Simulation summary

Crystal & Space group & Case & Functional & Remark & Result & experimental value \\
\hline
ScGaAlN$_3$ & No. 156 & - & M06-SX & - & computed bandgap 2.87 eV & - \\
TiPt$_5$ & No. 65 & - & DFT (PBEsol) & - & lowest optical phonon frequency at Γ (imaginary shown as negative) 97.12 cm⁻¹ & - \\
Ti$_3$Cd & No. 194 & - & DFT-LDA & - & DOS near E$_F$ (about ±0.2 eV) 1.548 states/eV per atom & - \\
MgPb3SnS5 & R3m & - & DFT (PBEsol) & - & G$_{VRH}$ 31.82 GPa; E$_{Hill}$ 81.68 GPa; C11 97.57 GPa; C12 39.02 GPa; C13 49.09 GPa; C33 96.87 GPa & - \\
Sc$_3$ZnAlIn & No. 139 & - & WC & doubtful: it includes the strain energy of another functional's geometry & energy of mixing ΔE$_{mix}$ (reference states: Sc$_3$ZnAl$_2$ and Sc$_3$ZnIn$_2$, both in space group P4/mmm) 12.85 meV per atom & - \\
cuprite red copper oxide & - & ε$_{biax}$ = +1.5% in the (111) plane & DFT (r2SCAN) & without LO-TO splitting & highest Γ-point phonon frequency 652 cm⁻¹ & unstrained Cu2O (cuprite, Pn-3m): highest zone-centre phonon = 605 cm⁻¹ (single crystal, infrared reflectance with Kramers-Kronig transformation) \\
In$_5$GaSb$_5$As & No. 156 & - & rSCAN & - & computed bandgap 0.00 eV & - \\
NbAu$_5$ & No. 65 & under uniaxial strain of -2.4% in the [001] direction & hybrid DFT (HSE06) & - & volume 17.5 Å3/atom & - \\
Pd$_4$Al$_3$ & No. 71 & - & DFT (PBEsol) & - & enthalpy of formation -0.74 eV per atom & - \\
GeHf2C3 & P3m1 & - & B3PW91 & - & computed bandgap 1.73 eV & - \\
Co$_2$NiGe$_2$ & No. 160 & at a pressure of 12 GPa & DFT (r2SCAN) & - & cell length a 3.825 Å; cell length c 13.12 Å; crystal density 9.642 g/cm³; nearest-neighbor distance averaged over all atoms 2.323 Å; minimum first-shell distance around Co 2.300 Å; longest Co–neighbour distance in the first coordination sphere 2.944 Å & - \\
Cu2AgZn & P4/mmm & - & r2SCAN+D3(BJ)-ATM & - & enthalpy of formation 0.01 eV per atom & - \\